Calculated properties

Task: estimate the PBE result for a 2D sheet of AsSbSeTe2 (remark: without LO-TO splitting).
Answer: top optical phonon 192 cm⁻¹

Task: estimate the PBEsol result for δ-WN (space group P-6m2) (+1% [1-100] uniaxial strain, lateral dimensions fixed).
Answer: calculated band gap 0.00 eV

Q: What does PBEsol0 give for ordered Hf0.5Zr0.5O2 (space group Cmmm)?
A: The calculated smallest direct gap is 6.015 eV.

Q: What does HSE06@PBE give for GaB5N5P (space group Amm2)?
A: The calculated band gap is 1.50 eV.

Q: What does PBEsol give for Zr6TiTe2 (space group P-62m)?
A: The density of states within about 0.2 eV of the Fermi level is 0.808 states/eV per atom.

Task: estimate the PBE+D2 result for 8H-SiC (space group P6_3mc) ((0001) plane strained biaxially by -1.5%).
Answer: calculated smallest direct gap 2.846 eV
Experiment gives unstrained SiC (3C, F-43m) a smallest direct gap of 5.8 eV (X5v-X1c critical point transition, assigned with band calculation, reflectivity).

Task: estimate the PBE result for CdCuO2 (space group P4/mmm).
Answer: elastic constant C13 56.94 GPa, elastic constant C33 177.4 GPa, elastic constant C44 20.70 GPa, Poisson's ratio (Hill average) 0.344, longitudinal speed of sound in a polycrystal 5.252 km/s and transverse speed of sound in a polycrystal 2.561 km/s

Task: estimate the vdW-DF-C09 result for BaMnAsCl (space group Cm).
Answer: calculated band gap 0.48 eV

Q: What does SevenNet-l3i5 (machine-learned potential) give for Y2TiAlO6 (space group P4/mmm)?
A: The lowest optical phonon at the zone centre (negative if imaginary) is -258.9 cm⁻¹.

Task: estimate the PBEsol result for Ga7AlP2As6 (space group R3) (-1.2% biaxial strain in the (0001) plane).
Answer: lattice constant a 9.584 Å, lattice constant c 11.98 Å, density 5.368 g/cm³, mean distance to the nearest neighbour 2.382 Å, shortest distance from As to its first shell of neighbours 2.415 Å and longest distance from As to its first shell of neighbours 2.490 Å

Q: What does WC give for beta-CoGa ((110) plane strained biaxially by +1%)?
A: The density of states within about 0.2 eV of the Fermi level is 0.645 states/eV per atom and the mean Fermi velocity is 2.640 10⁵ m/s.

Task: estimate the GFN1-xTB (tight binding) result for Mo3VS8 (space group Pmm2) (remark: doubtful: it relaxed to a cell whose proportions differ from the given one's by over 8%).
Answer: density of states within about 0.4 eV of the Fermi level 0.465 states/eV per atom, shear modulus (Hill average) 19.50 GPa and Young's modulus (Hill average) 51.55 GPa

Task: estimate the PBE+U result for MnZn4S5 (space group P63mc).
Answer: net moment 0.50 μB per atom

Task: estimate the PBEsol result for ordered GaP0.25As0.75 (space group Pm).
Answer: lattice constant a 6.508 Å, lattice constant b 3.950 Å, lattice constant c 6.838 Å, density 5.050 g/cm³, mean distance to the nearest neighbour 2.403 Å and β of the conventional cell 90.00 °

Q: What does PBE give for LiPdGa2 (space group Fm-3m) (remark: without LO-TO splitting)?
A: The top optical phonon is 335 cm⁻¹.

Q: What does PBE give for Cs2AuInCl6 (space group Pmn2_1) (P = 4 GPa)?
A: The volume is 27.1 Å³ per atom.

Q: What does PBEsol give for ordered Zn0.5Hg0.5S (space group P-4m2)?
A: The mean electron mass is 0.07 electron masses.

Q: What does PBE give for Mg3Y2P4 (space group P-43m) (on the lattice of Mg3Y2As4)?
A: The mean electron mass is 0.49 electron masses.

Q: What does PBEsol give for MgZnSSe (space group P3m1)?
A: The energy of formation is -0.97 eV per atom.

Q: What does PBE+U give for Gd2Zn2P3 (space group C2/m)?
A: The largest spin moment on one atom is 7.010 μB.

Task: estimate the PBE result for Ge3Sn (space group P-4m2) (+2.4% uniaxial strain along [110]).
Answer: density of states within about 0.2 eV of the Fermi level 0.071 states/eV per atom, energy relative to the unstrained cell 3.104 meV/atom and uniaxial stress, positive in tension 1.589 GPa

Task: estimate the PBE+D3(BJ) result for SiSe2 (space group Ibam) (-3.6% uniaxial strain along [001], other dimensions held).
Answer: hole mass (harmonic mean over directions) 1.166 m_e, energy relative to the unstrained cell 11.40 meV/atom and uniaxial stress, positive in tension -3.553 GPa

Q: What does optB88-vdW give for hexagonal close-packed Lu ((0001) plane strained biaxially by +2%)?
A: The volume is 28.8 Å³ per atom.
In the lab, unstrained Lu (P63/mmc) shows a volume of 29.69 Å³/atom (diffraction).

Task: estimate the PBE result for lithium niobite (LiNbO2) (under biaxial strain of +1% in the (0001) plane, other dimensions fixed).
Answer: mean distance to the nearest neighbour 2.149 Å, shortest distance from Li to its first shell of neighbours 2.147 Å and longest distance from Li to its first shell of neighbours 2.147 Å

Q: What does PBEsol give for CoMn (space group R-3m)?
A: The volume is 10.1 Å³ per atom.

Task: estimate the PBE result for Pd3Nb2Se8 (space group Pbam).
Answer: volume 24.3 Å³ per atom

Task: estimate the GFN1-xTB (tight binding) result for NbWMo2Se8 (space group Pmm2) ((010) plane strained biaxially by +1.6%).
Answer: volume 19.5 Å³ per atom

Task: estimate the LDA result for CuAu-ordered GaAlN2 (space group P-4m2) (-1.5% uniaxial strain along [001]) (remark: doubtful).
Answer: uniaxial stress, positive in tension -2.642 GPa

Task: estimate the PBE result for a 2D sheet of MoSSe (uniaxial Δa/a0 = +3.6%, with a the shortest lattice vector) (remark: doubtful).
Answer: ionization potential 5.20 eV

Q: What does AM05 give for Pb2HfNbO6 (space group I4mm)?
A: The calculated band gap is 0.00 eV.

Task: estimate the PBE result for BeGa2O4 (space group P2_1/m) (remark: without LO-TO splitting).
Answer: top optical phonon 815 cm⁻¹

Q: What does PBE give for Fe4Ta2O9 (space group P-3c1)?
A: The lattice constant a is 5.212 Å, the lattice constant c is 14.34 Å, the density is 7.178 g/cm³, the mean distance to the nearest neighbour is 1.996 Å, the shortest distance from Ta to its first shell of neighbours is 1.922 Å and the longest distance from Ta to its first shell of neighbours is 2.141 Å.
In the lab, Fe4Ta2O9 (P-3c1) shows a = 5.232, c = 14.238 Å (trigonal corundum-derived, 296 K, powder XRD).